Q: What does HSE06 give for Li2Lu2Pd2SiSn (R3m)?
A: The average volume per atom is 17.1 Å³/atom.

Task: estimate the PBEsol result for α′-CoFe.
Answer: average volume per atom 11.1 Å³/atom
Experimentally, it has a volume of 11.66 Å³/atom (diffraction).

Task: estimate the EAM (force field) result for L12 Pd3Ti (Pm-3m) (-3.6% uniaxial strain along [111]).
Answer: average volume per atom 15.6 Å³/atom
Measurements on unstrained Pd3Ti (Pm-3m) find a volume of 13.94 Å³/atom (diffraction).

Q: What does PBEsol give for CuAl2-type FeGe2?
A: The average volume per atom is 13.7 Å³/atom.

Q: What does PBEsol give for VRhPtPd (P4mm)?
A: The average volume per atom is 13.9 Å³/atom.

Q: What does EAM (force field) give for CoTa3W2 (Cmmm)?
A: The average volume per atom is 16.1 Å³/atom.

Task: estimate the rVV10 result for C4H9PO4S (Pc) (+3% uniaxial strain along [001]).
Answer: average volume per atom 10.9 Å³/atom

Task: estimate the MACE-MPA-0 (machine-learned potential) result for CdHg2MgS4 (P3m1).
Answer: average volume per atom 25.9 Å³/atom

Q: What does MEAM (force field) give for Ni4Pt (I4/m)?
A: The average volume per atom is 11.7 Å³/atom.

Task: estimate the PET-OMat-S (machine-learned potential) result for cubic perovskite BaRuO3 (Pm-3m) (at 12 GPa).
Answer: average volume per atom 12.4 Å³/atom
Measurements on BaRuO3 (R-3m) at ambient pressure find a volume of 13.78 Å³/atom (diffraction).

Q: What does PET-OMat-S (machine-learned potential) give for AgAlInLiS4 (I-4)?
A: The average volume per atom is 22.4 Å³/atom.

Task: estimate the r²SCAN result for ZrW2AlC4 (C2/m).
Answer: average volume per atom 10.7 Å³/atom

Task: estimate the MS1 result for CeCu2Sn2 (I4/mmm).
Answer: average volume per atom 20.9 Å³/atom

Task: estimate the r2SCAN+rVV10+SOC result for Al2BrClTe2 (Cm).
Answer: average volume per atom 31.9 Å³/atom

Task: estimate the PBEsol result for Co4Pt (I4/m) (spins parallel).
Answer: average volume per atom 11.4 Å³/atom

Task: estimate the EAM (force field) result for Co6FeNiPd2 (Amm2).
Answer: average volume per atom 12.0 Å³/atom

Q: What does MS-B86bl give for K2SSe3Ta2 (P3m1)?
A: The average volume per atom is 22.3 Å³/atom.

Task: estimate the PBEsol result for Cs3F6Tl (I4/mmm).
Answer: average volume per atom 24.3 Å³/atom
In the lab, Cs3F6Tl (I4/mmm) shows a volume of 22.22 Å³/atom (diffraction).

Q: What does r²SCAN give for TiWCo9Cu (R3m) (remark: doubtful)?
A: The average volume per atom is 11.3 Å³/atom.

Q: What does r²SCAN give for Hf6CoSe2 (P-62m)?
A: The average volume per atom is 18.6 Å³/atom.

Q: What does r²SCAN give for Br2Cl2MgRb2 (I4/mmm)?
A: The average volume per atom is 30.8 Å³/atom.

Task: estimate the MACE-MPA-0 (machine-learned potential) result for Ag3Pd5 (Imm2).
Answer: average volume per atom 16.4 Å³/atom

Q: What does SevenNet-0 (machine-learned potential) give for Ge4Na2O9 (Pca2_1)?
A: The average volume per atom is 12.8 Å³/atom.
Experiment gives Ge4Na2O9 (P-3c1) a volume of 11.96 Å³/atom (295 K, diffraction).

Task: estimate the PBEsol result for Ge4La4PbSn (P4/m).
Answer: average volume per atom 25.8 Å³/atom